Computed values

When RuHfN2 in #51 is calculated with hybrid DFT (HSE06), the computed E_gap is 0.00 eV. We ran HISS on NbNiP2 in #194 (on the lattice of NiMoP2) and found that its electronic density of states near the Fermi level (within about 0.2 eV) is 0.263 states/eV per atom. We ran DFT-PBEsol on SnTiSc2O7 in #8 and found that its θD from the mean sound velocity is 456.4 K. When Th3S3H3IBr2 in Cm is calculated with MS0 (remark: doubtful: it includes the strain energy of another functional's geometry), the enthalpy of formation is -1.56 eV per atom. When Cu3AsTe4 in #121 (-1% uniaxial strain along [100]) is calculated with hybrid DFT (HSE06), the electronic density of states near the Fermi level (within about 0.2 eV) is 0.140 states/eV per atom. We ran DFT-PBEsol on Al4Ti2Ta in #139 and found that its incompressibility is 130 GPa. When B3N2As in I-4m2 (at 5 GPa) is calculated with r2SCAN+rVV10, the computed Eg^dir is 1.321 eV. When Cs2TeN2 in #166 is calculated with DFT-PBEsol, the enthalpy of formation is -0.64 eV per atom. When TaNbC in Fmmm is calculated with SevenNet-l3i5 (machine-learned potential), the average volume per atom is 13.2 Å³ per atom. We ran DFT-PBEsol on Sn2Pb3CdSe6 in #6 (at 3 GPa) (remark: without LO-TO splitting) and found that its highest-frequency Γ mode without LO–TO splitting is 169 cm-1. When Ga3Hg3Sb2AsTe3 in #8 is calculated with hybrid DFT (HSE06), the electronic density of states near the Fermi level (within about 0.4 eV) is 0.043 states/eV per atom. We ran DFT (r2SCAN) on AlGa3NSbAs2 in #6 and found that its average volume per atom is 20.5 Å³ per atom. When CoZr2 in #140 is calculated with HISS+SOC, the computed E_gap is 0.00 eV. In experiments on it, the band gap is 0 eV (a metal, no gap). We ran DFT (LDA) on B2 RuGa in Pm-3m and found that its electronic density of states near the Fermi level (within about 0.4 eV) is 0.810 states/eV per atom. When In5AsSb4 in #160 is calculated with DFT-PBEsol, the average volume per atom is 33.3 Å³ per atom. When Al3Cu2 in #164 (+2.4% shear strain between [11-20] and [0001]) is calculated with hybrid DFT (HSE06), the computed E_gap is 0.00 eV. When Co3Fe2Ge in #164 (-2% uniaxial strain along [0001]) is calculated with hybrid DFT (HSE06), the electronic density of states near the Fermi level (within about 0.2 eV) is 0.112 states/eV per atom, the spin polarization near the Fermi level is 99.80 %, the largest local spin magnetic moment μ_spin is 3.314 Bohr magnetons, the total energy per atom referenced to zero strain is 5.737 meV/atom and the applied uniaxial stress (σ > 0 for tension) is -7.867 GPa. We ran DFT-PBEsol on AlGaAsSb in #26 (+1% biaxial strain in the (100) plane, other dimensions held) (remark: without LO-TO splitting) and found that its highest-frequency Γ mode without LO–TO splitting is 337 cm-1. We ran r2SCAN+D3(BJ) on BiMgSbF12 in #1 (+1.5% biaxial strain in the (001) plane) and found that its total energy per atom referenced to zero strain is 1.081 meV/atom and its average in-plane stress (tensile positive) is 0.854 GPa. We ran DFT (LDA) on ilmenite-type PbCaO3 and found that its incompressibility is 123 GPa. We ran PET-OMat-S (machine-learned potential) on TaLaMg2Se6 in #148 and found that its incompressibility is 50 GPa. We ran DFT-PBEsol on ZnCd4S3Te2 in #160 and found that its average volume per atom is 27.1 Å³ per atom. We ran r2SCAN+SOC on Nb2Ti in #63 and found that its electronic density of states near the Fermi level (within about 0.2 eV) is 1.395 states/eV per atom. When delafossite CuScO2 in #166 (+0.5% biaxial strain in the (11-20) plane) is calculated with hybrid DFT (HSE06), the computed E_gap is 3.64 eV. In experiments on unstrained CuScO2 (3-layer polytype, R-3m), the optical gap is 3.88 eV (powder, UV-vis absorption spectra).